We ran HSE06@PBE on a sheet of MoW3Se8 (+3% biaxial strain in its plane) and found that its calculated bandgap energy is 1.60 eV.
We ran LDA on Al5InSb6 (P31m) (-1% biaxial strain in the (0001) plane) and found that its calculated bandgap energy is 0.83 eV.
When Al8C4S3O (No. 160) (+1.5% biaxial strain in (0001), no Poisson relaxation) is calculated with HSE06@PBE, the calculated bandgap energy is 1.29 eV.
When Al2GaInN4 (No. 82) (external pressure of 10 GPa) is calculated with PBE, the calculated bandgap energy is 2.40 eV.
When hexagonal-diamond germanium (No. 194) (external pressure of 3 GPa) is calculated with optB88-vdW, the calculated bandgap energy is 0.00 eV.
When Nb2TaC3 (No. 164) is calculated with LDA, the calculated bandgap energy is 0.00 eV.
We ran r²SCAN on Sc2BeP2Te (No. 187) (at the lattice parameters of BeSc2P2Se) and found that its calculated bandgap energy is 0.40 eV.
Experiment gives GaSe (P63/mmc) a band gap of 2.0 eV. We ran PBE+D3(BJ) on beta-gallium selenide and found that its calculated bandgap energy is 0.84 eV.